shandite Rh3Sn2S2 (R-3m): calculated and measured properties

Lattice constant a
- calculated, r²SCAN: 5.693 Å
- calculated, GGA-PBEsol: 5.628 Å
- experiment: 5.612 Å (293 K, X-ray diffraction)
- experiment: 5.627 Å (trigonal)

Lattice constant c
- calculated, r²SCAN: 13.32 Å
- calculated, GGA-PBEsol: 13.28 Å
- experiment: 13.298 Å (293 K, X-ray diffraction)

Density
- calculated, GGA-PBEsol: 8.347 g/cm³
- calculated, r²SCAN: 8.14 g/cm³
- calculated, r²SCAN+rVV10: 8.25 g/cm³
- calculated, DFT-LDA: 8.55 g/cm³
- experiment: 8.243 g/cm³ (trigonal, X-ray density)